{"compound": "2H-MoTe2", "space_group": "No. 194", "system": "isolated sheet, thickness of 2 layers", "method": "PBE", "electron affinity (EA) [eV]": 3.9, "experimental value": "MoTe2 (P63/mmc): electron affinity = 4.14 eV (film, 5.6 nm, UPS valence edge combined with the Tauc gap)"}
{"compound": "ordered Cd0.5Hg0.5Se", "space_group": "No. 156", "system": "(11-20) face, 8.8 Å thick layer", "method": "HSE06", "electron affinity (EA) [eV]": 4.4}